{"compound": "ZnMg5O6", "space_group": "C2/m", "system": "-3% biaxial strain in the (001) plane", "method": "PET-MAD-S 1.6 (machine-learned potential)", "E_strain [meV per atom]": 21.54, "mean in-plane stress σ∥ (positive = tensile) [GPa]": -12.95}
{"compound": "Sn4Ni3", "space_group": "C2/m", "system": "-1% uniaxial strain along [010]", "method": "PBE", "density of electronic states g(E) within roughly 0.2 eV on either side of the Fermi level [states/eV per atom]": 0.432, "E_strain [meV per atom]": 0.538, "uniaxial normal stress (compression negative) [GPa]": -0.927}
{"compound": "CuMg2", "space_group": "P6222", "system": "-2% uniaxial strain along [1-100]", "method": "r2SCAN", "V/N [Å³ per atom]": 18, "expt.": "unstrained CuMg2 (Fddd): volume = 18.22 Å³/atom (diffraction)"}
{"compound": "W3Ag", "space_group": "P2/m", "system": "+3% biaxial strain in the (010) plane", "method": "AM05", "V/N [Å³ per atom]": 16}